## gamma-Ni, ferromagnetic (001) sheets with alternating magnetization
PW91 results
remark: doubtful: it includes the strain energy of another functional's geometry
total energy minus that of the run with ferromagnetic starting moments: 56.72 meV per Ni atom

## Mo3 S8 V1 (space group Imm2), uniaxial [001] strain of +1.5%
PBE+D3(BJ) results
a-axis length: 3.137 angstrom
b-axis length: 23.67 angstrom
lattice constant c: 5.538 angstrom
mass per unit volume: 4.808 g/cm³
average nearest-neighbour interatomic distance: 2.376 angstrom
shortest S–neighbor distance in the first coordination shell: 2.338 angstrom

## Al6 As1 Sb5 (space group Pm), uniaxial [100] strain of -3%
HSE06@PBE results
calculated band gap: 1.11 eV

## Au1 S5 Sb1 Sn2 (space group P3m1)
DFT-PBE results
formation enthalpy: -0.16 eV per atom

## Sn2FeNbO6 (space group Pmm2)
DFT (LDA) results
maximum spin magnetic moment on a single atom: 3.863 μB

## Al7 Co1 (space group Pmmm), +0.5% isotropic strain within the (001) plane
DFT-PBEsol results
maximum first-shell Al–neighbour separation r_max: 2.949 angstrom
εzz (z normal to the (001) plane): -0.365 %

## InGaPSb (space group P3m1), on the lattice of InGaAsSb
PET-OMAD-S (machine-learned potential) results
modulus of rigidity (Hill average): 26.15 GPa
E_VRH: 65.03 GPa
elastic constant C11: 78.98 GPa
elastic constant C12: 28.22 GPa
elastic constant C13: 18.66 GPa
elastic constant C33: 91.46 GPa

## CsCeO2 (space group P4/mmm), +2% uniaxial strain along [001]
DFT (LDA) results
a-axis length: 4.370 angstrom
lattice constant c: 4.521 angstrom
mass per unit volume: 5.866 g/cm³
average nearest-neighbour interatomic distance: 2.425 angstrom
shortest Ce–neighbor distance in the first coordination shell: 2.185 angstrom
maximum first-shell Ce–neighbour separation r_max: 2.185 angstrom

## Nb2PtPdSi2 (space group Pmn21), +3% biaxial strain in the (001) plane, other dimensions held
DFT-PBEsol results
average nearest-neighbour interatomic distance: 2.514 angstrom
shortest Nb–neighbor distance in the first coordination shell: 2.684 angstrom
maximum first-shell Nb–neighbour separation r_max: 3.530 angstrom

## CsCl-type NbRu
DFT-PBE results
DOS near EF (about ±0.2 eV): 1.617 states/eV per atom
Fermi velocity averaged over the Fermi surface: 3.283 10⁵ m/s

## h-BN, uniaxial [11-20] strain of -2%
GW (G₀W₀@PBE) results
calculated smallest direct gap: 5.193 eV
measured: BN (hexagonal (h-BN), P63/mmc): smallest direct gap = 6.45 eV (film, doped, 300 K, photocurrent excitation spectroscopy)

## CsGeI3 (space group Pnma)
DFT-r2SCAN results
mean atomic volume: 42.2 Å³ per atom
measured: CsGeI3 (R3m): volume = 42.79 Å³/atom (293 K, diffraction)

## Mg2 O5 Zn3 (space group R-3m), uniaxial [11-20] strain of +2%
DFT-PBE results
calculated band gap: 1.56 eV
measured: Zn0.6Mg0.4O (alloy, wurtzite, P63mc): optical gap = 4.35 eV (film, 298 K, approximate, excitonic absorption edge, barrier layers, optical transmittance)

## Ni5Al3 (space group Cmmm)
DFT (LDA) results
mean atomic volume: 10.9 Å³ per atom

## Sc1 Sn2 V1 (space group Pmn2_1), magnetic ordering: ferromagnetic
DFT-r2SCAN results
magnetic moment: 0.41 μB/atom

## MgNd (space group P4/mmm), -2% biaxial strain in the (001) plane
DFT-PBEsol results
DOS near EF (about ±0.4 eV): 3.891 states/eV per atom
maximum spin magnetic moment on a single atom: 3.292 μB
energy relative to the unstrained structure: 36.55 meV/atom
average in-plane stress (tensile positive): -0.108 GPa
measured: MgNd (Pm-3m): ordered moment = 2.56 μB (for Nd, give or take 0.1, at 1.6 K, by neutron diffraction, on a powder)

## Se1 Sn1 Te1 (space group P3m1)
optB88-vdW results
compression modulus: 48 GPa

## O4 Si1 Sn1 (space group C2), -3% isotropic strain within the (001) plane
DFT-PBE results
mean atomic volume: 17.9 Å³ per atom

## Cd4HfSnO8 (space group P2/m), +0.5% biaxial strain in the (010) plane
MACE-MPA-0 (machine-learned potential) results
mean atomic volume: 13.4 Å³ per atom

## Ge1 Mg1 N2 (space group R3m)
DFT-r2SCAN results
electron effective mass m*: 0.16 m_e

## Br3 Cl3 Cs2 Ge2 (space group P-4m2)
DFT-PBE results
mean atomic volume: 33.2 Å³ per atom

## As1 Cu3 S3 (space group R3c)
DFT-PBEsol results
hole effective mass (harmonic mean over directions): 0.617 m_e

## Ge4 N8 Si1 Sn1 (space group Pm)
DFT-PBEsol results
mean atomic volume: 12.7 Å³ per atom

## Al1 N1, 2D slab, biaxially strained in plane by +1.6%
r²SCAN+rVV10 results
lowest ω_opt(Γ) (< 0 if imaginary): 450.4 1/cm